DFT results

Within DFT (LDA), MgBaO2 [P3_121] is found to have a V/N of 16 Å^3/atom. Within DFT-r2SCAN, Ba2Si3 [Cmcm] is found to have a V/N of 27 Å^3/atom. Al12Ni3CoTa8 [R-3m] was studied in DFT-r2SCAN, where its V/N equals 15 Å^3/atom. MgPt2Al [P4/mmm] was studied in DFT-r2SCAN, where its V/N equals 15 Å^3/atom. Within DFT-r2SCAN, CaMg5Se6 [P31m] is found to have a V/N of 28 Å^3/atom. Pt4Fe3Ti2 [C2/m] was studied in DFT-PBEsol, where its V/N equals 14 Å^3/atom. Within PET-OMAD-S (machine-learned potential), BaHfWN4 [P21/m] is found to have a V/N of 17 Å^3/atom. VHfO4 [P2_1/c] was studied in DFT-r2SCAN, where its V/N equals 11 Å^3/atom. Within BEEF-vdW, AuAgLa3 [Cmcm] is found to have a V/N of 30 Å^3/atom. La2Ni2Zn [C2/m] was studied in DFT-HSE06, where its V/N equals 21 Å^3/atom. Ca2SF2 [I4/mmm] was studied in mBEEF, where its V/N equals 17 Å^3/atom. Within DFT-r2SCAN, In4CuPd2 [R-3m] is found to have a V/N of 21 Å^3/atom. Within PET-OMAD-S (machine-learned potential), Sn2Ag2La [I4/mmm] is found to have a V/N of 24 Å^3/atom. Ca3PClBr2 [P4/mmm] was studied in DFT-HSE06, where its V/N equals 28 Å^3/atom. BiMnS2 [C2/m] was studied in HISS (remark: doubtful), where its V/N equals 23 Å^3/atom. When PbCsBr3 (Pm-3m) is measured, the volume is 40.45 Å³/atom (diffraction). Within DFT-HSE06, cubic perovskite PbCsBr3 is found to have a V/N of 42 Å^3/atom. Within DFT-r2SCAN, SnPb5Se5S [Pm] is found to have a V/N of 29 Å^3/atom. Bi2Mn2Ca [P2_1/m] was studied in SevenNet-l3i5 (machine-learned potential) (remark: not the ground state), where its V/N equals 25 Å^3/atom. Pt3TiHf [Cmcm] was studied in MACE-MPA-0 (machine-learned potential), where its V/N equals 17 Å^3/atom. Ti4Nb4Rh [I4/mmm] was studied in DFT-r2SCAN, where its V/N equals 17 Å^3/atom. Within PBEsol+U, MnPbMg2O6 [R3] is found to have a V/N of 11 Å^3/atom. Al4NiIrRu2 [Pmm2] was studied in PET-OMat-S (machine-learned potential), where its V/N equals 13 Å^3/atom. Within MACE-MPA-0 (machine-learned potential), SnMo5 [Cmmm] is found to have a V/N of 16 Å^3/atom. Within PET-MAD-S 1.6 (machine-learned potential), Bi3Ag16Ca4Sb [P-43m] is found to have a V/N of 21 Å^3/atom.